Calculated properties

DFT (LDA) gives PbGeBr6 (space group P312) a volume of 32.1 Å³/atom. DFT-PBE predicts that TaNbCo6 (space group P4/mmm) (-1.2% biaxial strain in the (100) plane) has a volume of 11.8 Å³/atom. PET-MAD-S 1.6+D3(BJ) (machine-learned potential) gives Al4TeSe2S (space group P3m1) a volume of 25.4 Å³/atom. DFT-r2SCAN gives Pt4GeSi (space group P-6m2) a volume of 15.3 Å³/atom. MACE-MPA-0 (machine-learned potential) gives NiAg2Hg (space group C2/m) (-1.6% biaxial strain in the (100) plane) a volume of 17.0 Å³/atom. DFT-r2SCAN predicts that CdHgZn2S4 (space group P3m1) (P3m1 order with 10% unlike pairs) has a volume of 22.5 Å³/atom. DFT-PBEsol predicts that tungsten disilicide (WSi2) (space group P6/mmm) has a volume of 13.7 Å³/atom. In the lab, WSi2 (I4/mmm) shows a volume of 13.48 Å³/atom (diffraction). DFT-PBE gives manganese (Mn) (space group Im-3m) a volume of 11.0 Å³/atom. Experiment gives Mn (I-43m) a volume of 12.21 Å³/atom (298 K, diffraction). DFT-PBE gives Hg2F (space group P-3m1) a volume of 20.4 Å³/atom. PET-MAD-S 1.6 (machine-learned potential) gives BCT-zinc oxide (+1% biaxial strain parallel to (001)) a volume of 12.4 Å³/atom. Experimentally, unstrained ZnO (P63mc) has a volume of 11.90 Å³/atom (293 K, diffraction). PBE+D3(BJ) predicts that TlInTe5 (space group I-4) (I-4 ordering, 100% unlike pairs) has a volume of 34.4 Å³/atom. PET-OMat-S (machine-learned potential) predicts that Mg4CBr4 (space group I4/mmm) has a volume of 20.2 Å³/atom. PBE+D3 predicts that Sb2Se (space group P4/nmm) has a volume of 27.5 Å³/atom. DFT-PBE predicts that Mn4Pd7Ge6 (space group Im-3m) has a volume of 16.1 Å³/atom. MACE-MPA-0+D3(BJ) (machine-learned potential) predicts that B3 aluminum phosphide (under uniaxial strain of +1.5% in the [001] direction) has a volume of 20.2 Å³/atom. DFT-PBE gives Ta2Ni3Ga (space group P63/mmc) a volume of 13.5 Å³/atom.